DFT results

Q: What does r2SCAN+U give for cupric oxide [R-3c, rhombohedral]?
A: The volume is 12.9 Å³ per atom.
Experiment gives CuO (C2/c) a volume of 10.13 Å³/atom (diffraction).

Q: What does r2SCAN meta-GGA give for TbInSiO5 [Pbca, orthorhombic]?
A: The volume is 12.2 Å³ per atom.

Q: What does r2SCAN meta-GGA give for KCuMoS4 [I-4, tetragonal]?
A: The volume is 25.0 Å³ per atom.

Q: What does r2SCAN+rVV10 give for Bi2SiTe5 [P-1, triclinic]?
A: The volume is 34.2 Å³ per atom.

Task: estimate the r2SCAN+rVV10 result for bismuth arsenide [C2/m, monoclinic].
Answer: volume 28.6 Å³ per atom

Q: What does r2SCAN+rVV10 give for (BF3)(PF3) [P2_12_12_1, orthorhombic]?
A: The volume is 13.9 Å³ per atom.

Task: estimate the r2SCAN+rVV10 result for AgZn2InSe4 [P-3m1].
Answer: volume 22.6 Å³ per atom

Q: What does HSE06 hybrid DFT give for Ba4Zn3Fe2Si3O16 [P1, triclinic]?
A: The volume is 15.0 Å³ per atom.

Task: estimate the r2SCAN meta-GGA result for MnAl2Sn [P4/mmm].
Answer: volume 17.9 Å³ per atom

Q: What does r2SCAN meta-GGA give for Ag2HfO3 [C2/m, monoclinic]?
A: The volume is 15.0 Å³ per atom.

Q: What does r2SCAN meta-GGA give for Ta3BN [Cmcm]?
A: The volume is 12.5 Å³ per atom.

Task: estimate the r2SCAN meta-GGA result for SrMg3In [C2/m, monoclinic].
Answer: volume 28.2 Å³ per atom

Task: estimate the r2SCAN meta-GGA result for Ba3Sn3Bi4 [R-3m, rhombohedral].
Answer: volume 37.9 Å³ per atom

Q: What does r2SCAN meta-GGA give for SrCuIn5 [C2/c, monoclinic]?
A: The volume is 25.6 Å³ per atom.

Q: What does r2SCAN+U give for Cu24Fe2O15 [C2, monoclinic]?
A: The volume is 13.2 Å³ per atom.

Task: estimate the r2SCAN meta-GGA result for HfZr3W3 [P6mm, hexagonal].
Answer: volume 19.6 Å³ per atom